Calculated properties

We ran HSE06 on Hg4S3Se (I4/mmm) and found that its enthalpy of formation is 0.0 eV atom⁻¹.
We ran HSE06 on Pt4AlGa3Ge4 (P-43m) (-1% uniaxial strain along [001]) and found that its mean atomic volume is 18 Å3/atom.
When Ga6P4AsSb (P3m1) is calculated with r²SCAN (remark: doubtful), the lattice contribution to the c-axis thermal conductivity at 300 K is 14.14 W/mK.
We ran PBEsol on LiTlCl2 (Cmcm) (-3% biaxial strain in the (010) plane) and found that its energy relative to the unstrained structure is 3.854 meV per atom and its mean in-plane stress (negative in compression) is -0.858 GPa.
When Lu3Si2N3O4 (I-4m2) is calculated with PBEsol, the arithmetic mean of the Voigt and Reuss shear moduli is 124.5 GPa, the VRH Young's modulus is 317.2 GPa, the elastic stiffness constant C11 is 374.0 GPa, the elastic stiffness constant C12 is 175.5 GPa and the elastic stiffness constant C13 is 181.0 GPa.
We ran r²SCAN on η-Mn3N2 (I4/mmm) (+3% biaxial strain in the (001) plane, other dimensions held) and found that its avg. NN distance rNN is 1.992 Å, its minimum first-shell coordination distance d_min of Mn is 1.934 Å and its d_max from Mn to its first coordination shell is 2.159 Å.
When LiScNiSi (F-43m) is calculated with Hartree-Fock, the K0 is 96 GPa.
When L12 Fe3Ga (Pm-3m) is calculated with rSCAN, the near-Fermi-level density of states (DOS, window half-width ≈ 0.2 eV) is 0.390 states/eV per atom, the average electron speed at the Fermi level is 3.543 10⁵ m/s, the electron spin polarization in an energy window around EF is -48.70 % and the highest spin moment of any atom is 2.538 μB. Measurements on Fe3Ga (Fm-3m) find an ordered moment of 2.5 μB (for Fe).
We ran SevenNet-0 (machine-learned potential) on LaYV2O8 (I-4) (-3% biaxial strain in the (100) plane) and found that its energy relative to the unstrained structure is 12.38 meV per atom and its mean in-plane stress (negative in compression) is -5.135 GPa.
When Ta5W (P4/mmm) is calculated with LDA, the mean atomic volume is 17 Å3/atom.
When LiThNTe (R-3m) is calculated with optB88-vdW, the mh* (harmonic average over directions) is 0.614 m_e.
We ran EV93 on Pt7Ni2 (P-31m) (+2.4% biaxial strain in the (11-20) plane) and found that its near-Fermi-level density of states (DOS, window half-width ≈ 0.2 eV) is 1.429 states/eV per atom, its electron spin polarization in an energy window around EF is -47.50 % and its highest spin moment of any atom is 1.013 μB.
We ran r²SCAN on RuB (Immm) and found that its mean atomic volume is 10 Å3/atom.
We ran PBEsol+D3(BJ) on Mg2Si (Fm-3m) (-1% biaxial strain in the (111) plane) and found that its energy relative to the unstrained structure is 1.956 meV per atom and its mean in-plane stress (negative in compression) is -1.544 GPa.
When Ti2CuSn (P4/mmm) is calculated with PET-OMat-S (machine-learned potential), the softest optical mode frequency at q = 0 (negative if unstable) is 124.5 cm-1.
When Mn2FeZn (P4/mmm) is calculated with r²SCAN (remark: doubtful: it relaxed to a cell whose proportions differ from the given one's by over 8%), the magnetic moment per atom is 2.5 Bohr magnetons per atom.
When Sc2InY3N6 (P-3m1) is calculated with PBEsol, the calculated Eg is 0.4 eV.
When Ga2TeS2 (I41md) is calculated with PBEsol, the highest Γ-point phonon frequency of the simulation cell is 376.5 cm-1.
When CaAl2Ge2 (P-3m1) (on the lattice of YAl2Ge2) is calculated with HSE06 (remark: without LO-TO splitting), the highest phonon wavenumber at q = 0 (without LO–TO splitting) is 317 cm-1.
We ran GFN1-xTB (tight binding) on AlIn3NP2As (Pm) and found that its highest Γ-point phonon frequency of the simulation cell is 390.8 cm-1 and its energy relative to the composition-weighted average of Al4NP2As and In4NP2As in their Pm forms is -124.7 meV per atom.
When KLiSe (P-6m2) is calculated with TPSSh, the calculated direct band gap is 3.186 eV.
We ran LDA (VWN) on BaCu2Al (P63/mmc) and found that its calculated Eg is 0.0 eV.
When ZnLaPtAu (R3m) is calculated with BEEF-vdW, the near-Fermi-level density of states (DOS, window half-width ≈ 0.2 eV) is 0.457 states/eV per atom and the average electron speed at the Fermi level is 6.053 10⁵ m/s.
We ran AM05 on ZnHfN2 (P3m1) and found that its mean atomic volume is 12 Å3/atom.
When Sr2ScBiO6 (R-3) is calculated with N12, the calculated Eg is 2.2 eV.
When Li2CaMgBr6 (R3) is calculated with PBEsol, the relative permittivity εr (electronic contribution, averaged over directions) is 3.517, the zero-frequency electronic refractive index (directional average) is 1.875 and the birefringence Δn (ne − no) is 0.006.
When Sc2Ru3Ga (Cmmm) (on the lattice of Sc2Ru3Sn) is calculated with HSE06, the near-Fermi-level density of states (DOS, window half-width ≈ 0.2 eV) is 0.594 states/eV per atom.
When Ta4Ni3 (P6/mmm) is calculated with HSE06, the near-Fermi-level density of states (DOS, window half-width ≈ 0.2 eV) is 0.660 states/eV per atom.
We ran PET-OMat-S (machine-learned potential) on SrCu2O2 (I41/amd) (-1% uniaxial strain along [001]) and found that its mean atomic volume is 15 Å3/atom.
When TaPt2S3Se3 (P3m1) (-0.8% uniaxial strain along [1-100]) is calculated with r2SCAN+rVV10, the near-Fermi-level density of states (DOS, window half-width ≈ 0.2 eV) is 0.238 states/eV per atom.
When Ba2TlVO6 (I4/m) is calculated with PBEsol, the elastic stiffness constant C33 is 217.9 GPa, the elastic stiffness constant C44 is 23.71 GPa, the Poisson's ratio (Hill) is 0.366, the longitudinal sound speed in the polycrystalline material is 5.116 km s⁻¹, the speed of sound (shear waves, polycrystal) is 2.355 km s⁻¹ and the Debye temperature (elastic) is 329.6 K.
We ran HSE06 on La2TeSeH2 (P-6m2) and found that its calculated direct band gap is 2.501 eV.